We ran GGA-PBE on ordered Al$_{0.2}$Ga$_{0.8}$P$_{0.2}$As$_{0.8}$ (Cm, no. 8) and found that its ⟨d$_{NN}$⟩ (Al site, 4-fold coordination) is 2.473 Å.
We ran GGA-PBEsol on gamma-BrCu (uniaxial strain ∥ [111]: +1%) (remark: doubtful) and found that its σ (uniaxial, tension positive) is 0.478 GPa.
We ran GGA-PBEsol on NiSn (Pnma, no. 62) (under uniaxial strain of -2.25% in the [001] direction, other dimensions fixed) and found that its mean nearest-neighbor separation is 2.521 Å, its shortest center-to-vertex distance in the Sn coordination polyhedron is 2.521 Å and its largest Sn–ligand distance in the first coordination shell is 2.664 Å.
We ran r²SCAN on Na5LiS6 (Amm2) (-2.25% biaxial strain in the (001) plane, other dimensions held) and found that its average electron effective mass is 0.35 m0.
When AsNa$_3$Se$_4$ (P$\bar{4}$2$_1$c, no. 114) (biaxially strained by +1.5% in the (001) plane) is calculated with GGA-PBEsol, the average electron effective mass is 0.45 m0.
When LiSn2SbBr8 (P4mm) is calculated with rev-vdW-DF2, the formation energy is -0.87 eV atom⁻¹.
When orthorhombic perovskite BaS$_3$Zr is calculated with HSE, the calculated VBM–CBM gap is 1.60 eV. When it is measured, the band gap is 1.83 eV (distorted perovskite, powder, diffuse reflectance and transmittance).
We ran GGA-PBE on Re1 Se4 Sn1 (P3m1) (under 4 GPa) and found that its electronic density of states near the Fermi level (within about 0.2 eV) is 0.478 states/eV per atom, its spin polarization near E$_F$ is 64.40 % and its maximum site-projected spin moment is 0.941 μ_B.